First-principles data

HSE06@PBE run on WMoS₃Se (space group No. 6), free-standing 2D crystal, 2 layers finished: calculated energy gap = 1.71 eV
HSE06@PBE run on SiC2 (space group P-3m1) finished: calculated energy gap = 0.92 eV
r2SCAN run on NbW₂Mo₃(100) (space group No. 12), 14.2 Å film finished: calculated energy gap = 0.00 eV
PBE run on LaY₄N₅(112̄0) (space group No. 166), 7.0 Å film finished: calculated energy gap = 0.95 eV
HSE06@PBE run on Sb₈Te₃Se₂S₇ (space group No. 6) finished: calculated energy gap = 0.92 eV
GFN1-xTB (tight binding) run on ordered W₀.₅Mo₀.₅S₂ (space group No. 51) finished: calculated energy gap = 1.48 eV; vs expt.: W0.5Mo0.5S2 (alloy, P63/mmc): band gap = 1.4 eV (photoluminescence at ambient conditions)
BLYP+D3 run on ordered In₀.₅Al₀.₅N(010) (space group No. 8), 6.6 Å film finished: calculated energy gap = 1.26 eV; vs expt.: In0.5Al0.5N (alloy, wurtzite, P63mc): optical gap = 2.56 eV (film, sputtered on sapphire, degenerate n-type 10^20-10^21 cm-3, Burstein-Moss shifted)
LDA run on α-germanium selenide (space group No. 62) finished: calculated energy gap = 0.15 eV; vs expt.: band gap = 1.1 eV (orthorhombic, indirect)
HSE06@PBE run on Cs₂SiP₂ (space group No. 72) finished: calculated energy gap = 2.07 eV
PBE0@PBE run on cubic Cs3AlF6 (space group Fm-3m) finished: calculated energy gap = 9.45 eV
PBEsol run on Li₃AgPCl(112̄0) (space group No. 160), 3.5 Å film finished: calculated energy gap = 1.29 eV
MS2 run on scandium niobate (space group No. 119) finished: calculated energy gap = 2.31 eV; vs expt.: ScNbO4 (monoclinic wolframite-type, P2/c): band gap = 4.8 eV (powder, UV-vis diffuse reflectance)
HSE06@PBE run on Ga2AlInO6 (space group R3) finished: calculated energy gap = 4.36 eV
r2SCAN run on Ga2AlP3 (space group I-4m2), (100) surface, 7.7 Å film finished: calculated energy gap = 1.56 eV
optB88-vdW run on gamma-indium monoselenide finished: calculated energy gap = 0.32 eV; vs expt.: band gap = 1.26 eV (300 K, Photoluminescence)
r2SCAN run on ordered Sn₀.₅Ge₀.₅O₂(100) (space group No. 113), 4.6 Å film finished: calculated energy gap = 3.17 eV
LDA run on ordered PbS₀.₅Se₀.₅(112̄0) (space group No. 160), 6.3 Å film finished: calculated energy gap = 0.39 eV; vs expt.: bulk PbS0.5Se0.5 (alloy, Fm-3m): band gap = 0.33 eV (300 K)
PBEsol run on MoReS₄ (space group No. 8) finished: calculated energy gap = 0.00 eV
PBE0 run on LaYCl₆ (space group No. 174) finished: calculated energy gap = 6.35 eV
HSE06 run on tin carbide, free-standing 2D crystal finished: calculated energy gap = 2.00 eV
LDA run on rhodium(001), 5.7 Å film finished: calculated energy gap = 0.00 eV; vs expt.: bulk Rh (Fm-3m): band gap = 0 eV (a metal, no gap)
PBE0@PBE run on 3C-silicon carbide(110) (space group No. 216), 4.6 Å film, hydrogen-capped finished: calculated energy gap = 4.38 eV; vs expt.: bulk SiC (3C, F-43m): band gap = 2.36 eV (300 K)
PBE run on Ga₂NP(112̄0) (space group No. 160), 5.3 Å film finished: calculated energy gap = 0.66 eV
HSE06 run on AgCuIn2S4 (space group I-4), (100) surface, 11.2 Å film finished: calculated energy gap = 1.83 eV
HSE06@PBE run on GaAl5As6 (space group Pmm2) finished: calculated energy gap = 2.07 eV
HSEsol run on SnSSe (space group P63mc), sheet, 2 layers finished: calculated energy gap = 1.43 eV; vs expt.: SnSSe (alloy, P-3m1): band gap = 1.59 eV (nanostructure, diffuse reflectance)
PBEsol run on cubic zirconium oxysulfide(001), 8.5 Å film finished: calculated energy gap = 1.98 eV
PBE run on ordered GeS₀.₅Te₀.₅ (space group No. 8) finished: calculated energy gap = 0.67 eV
WC run on PbFCl-type BaFI finished: calculated energy gap = 3.76 eV
r2SCAN run on CaCd₂P₂(112̄0) (space group No. 164), 4.3 Å film finished: calculated energy gap = 1.45 eV; vs expt.: bulk CaCd2P2 (P-3m1): band gap = 1.58 eV (powder, photoluminescence)
rev-vdW-DF2 run on 2H-SnS2 (space group P-3m1) finished: calculated energy gap = 1.15 eV; vs expt.: band gap = 2.2 eV (CdI2 type, berndtite)
PBE run on NaHFCl(112̄0) (space group No. 160), 6.1 Å film finished: calculated energy gap = 4.78 eV